Calculated properties

[r²SCAN] Cu3AsSe4 (space group I-42m): N(E) within ~0.4 eV of E_F = 0.345 states/eV per atom
[PBEsol] UNi2 (space group P63/mmc): lattice parameter a = 4.840 Å, unit-cell edge length c = 8.129 Å [lab value: a = 4.966, c = 8.252 Å (diffraction)]
[PBEsol] tetragonal BaSr2Zn (space group P4/mmm, No. 123): bulk elastic modulus = 16 GPa
[optB88-vdW] Y4IrSi7 (space group Cmmm), close pair (remark: doubtful: it includes the strain energy of another functional's geometry): energy change ΔE on forming the pair from isolated defects = 2.760 eV
[SCAN+rVV10] monoclinic PbSn4Te5 (space group C2/m, No. 12): calculated gap between the highest occupied and lowest unoccupied levels = 0.043 eV
[PBEsol] monoclinic CaAu2GeS2Se2 (space group C2, No. 5): calculated width of the largest electronic gap close to E_F = 0.933 eV, calculated gap between the highest occupied and lowest unoccupied levels = 0.933 eV
[HSE06] tetragonal Hf2NiZnN (space group P4/nmm, No. 129) (remark: doubtful: it includes the strain energy of another functional's geometry): E_f = -0.9 eV atom⁻¹
[r²SCAN] tetragonal LiCu2AgCl4 (space group I-4, No. 82): E_f = -0.9 eV atom⁻¹
[PBEsol] monoclinic Sc7AlN8 (space group P2/m, No. 10), neutral Sc vacancy (site 3 of 5), 32-atom cell (remark: doubtful): net magnetic moment of the simulation cell (spin only) = 0.311 Bohr magnetons, maximum atom-resolved spin moment = 0.047 Bohr magnetons
[HSE06] YFePdSi2 (space group I-4m2), (100) surface, 9.9 Å film: N(E) within ~0.2 eV of E_F = 0.336 states/eV per atom, degree of spin polarisation around E_F = 24.29 %, maximum atom-resolved spin moment = 2.937 Bohr magnetons
[r²SCAN] Cu2HgSiSTe3 (space group Cm), Sb substituting for Te (site 1 of 2), 1 in 12: substitution energy E_sub = 0.8 eV
[r²SCAN] TiNi3Zn2 (space group P-3m1), (10-10) surface, 7.1 Å film: calculated E_g = 0.0 eV
[HSE12s] TiPt2Al4 (space group R-3m), (10-11) surface, 10.9 Å film: WF = 4.4 eV
[TASK] beta-MgMoO4, P-for-Mg substitution (site 1 of 2), 25% P: net magnetic moment of the simulation cell (spin only) = 1 Bohr magnetons
[MACE-MPA-0 (machine-learned potential)] orthorhombic Al3SbAs2 (space group Cmcm, No. 63): V/N = 20 Å^3/atom
[HSE06] hexagonal GaB5N6 (space group P-62m, No. 189): m_e* = 0.94 mₑ
[r2SCAN+rVV10] monoclinic AlBN2 (space group Pc, No. 7): calculated E_g = 3.3 eV
[MACE-MPA-0 (machine-learned potential)] monoclinic Ba2SiS4 (space group P21/m, No. 11): V/N = 28 Å^3/atom
[PBEsol] monoclinic La2CrO6 (space group C2/c, No. 15), (001) surface, 4.0 Å film: CBM depth below vacuum = 2.9 eV
[optPBE-vdW] La3RhAg2In3 (space group P-62m), (10-10) surface, 19.5 Å film: N(E) within ~0.2 eV of E_F = 0.906 states/eV per atom
[r²SCAN] Ge5Si (space group P21): lattice parameter a = 5.897 Å, b = 7.013 Å, unit-cell edge length c = 5.908 Å
[HSE06] tetragonal Sr2PdIn2Sn4 (space group I4/mmm, No. 139), (101) surface, 11.4 Å film: WF = 3.8 eV
[BEEF-vdW] Zr2TiCo2Si3 (space group Cmc21) (remark: doubtful: it includes the strain energy of another functional's geometry): E_f = -0.8 eV atom⁻¹
[r²SCAN] tetragonal Sr2MnTe2F2 (space group P-4m2, No. 115), neutral Sr on the Mn site, 28-atom cell: net magnetic moment of the simulation cell (spin only) = 5 Bohr magnetons, maximum atom-resolved spin moment = 4.438 Bohr magnetons